First-principles data

Sn₄IrLi (#140) was studied in r²SCAN+rVV10, where its volume equals 20.5 Å³ per atom. As measured, it has a volume of 20.35 Å³/atom (diffraction).

Within r2SCAN, ordered CsTa₀.₄Nb₀.₆O₂F₂ (#8) is found to have a largest coupling of a longitudinal thickness vibration of 31.3 %, a largest longitudinal piezoelectric strain coefficient of 46.7 pC/N, a largest longitudinal piezoelectric stress coefficient of 4.02 C/m², a largest transverse coefficient e31,f of a clamped film of 3.03 C/m², a largest longitudinal piezoelectric voltage coefficient of 97.0 mV m/N and a largest harvesting figure e31,f²/ε of 20.2 GPa.

Within G0W0 with spin-orbit coupling, Zr₄Hf₃ThO₁₆ (#119) is found to have a calculated band gap of 6.08 eV.

Within r2SCAN, WS₂ (#157) is found to have an electronic permittivity by r2SCAN of 17.97. As measured, WS2 (3R, R3m) has an electronic permittivity of 6.8 (along c, from reflectance at 0.83 um, at liquid-nitrogen temperature).

Within HSE06, PdTlF₅ (#19) is found to have a calculated band gap of 1.96 eV.

Within r²SCAN+rVV10, Ag₃YTe₃ (#160) is found to have a volume of 28.6 Å³ per atom.

WMoS4 (P-6m2) (carriers: holes) was studied in PBEsol, with the gap widened to HSE06's, where its electronic permittivity with the gap widened to HSE06's equals 11.1 and its static permittivity with the gap widened to HSE06's equals 11.2.

Within G0W0 with spin-orbit coupling, Mo₃Te₂Se₄ (#8) is found to have a calculated band gap of 1.20 eV.

Within r2SCAN, the (210) surface of Sn6SiO8 (F-43m) is found to have a surface energy of 0.50 J/m².

EuLaSbTe (#123) was studied in r²SCANh, where its calculated least direct gap equals 0.20 eV, its density equals 6.32 g/cm³ and its energy above competing phases equals 32 meV/atom.

Within r²SCAN+rVV10, LiGe2Br5 (C2/m) is found to have a volume of 27.7 Å³ per atom.

TaCrN₂ (#194) was studied in PBEsol, where its volume equals 9.6 Å³ per atom.

SnK₂SbCl (#156) (temperature: 300, bands: hse06, carriers: electrons, doping: 19) was studied in strained cells' levels (r²SCAN, without spin-orbit coupling), where its electrons' deformation potential equals 4.0 eV.

Within r2SCAN, ordered LiTa₀.₅Nb₀.₅O₂ (#51) is found to have a density of 7.68 g/cm³, an energy above competing phases of -3 meV/atom and a cohesive energy of 6.21 eV/atom.

Na2PdH4 (P4/mmm) was studied in r²SCAN+rVV10, where its net moment equals 0.00 μB per atom.

Within HSE06, orthorhombic ZnSb is found to have an energy of formation of -0.10 eV per atom. Measurements on it find a formation enthalpy of -19 kJ/mol (rhombic, 298 K).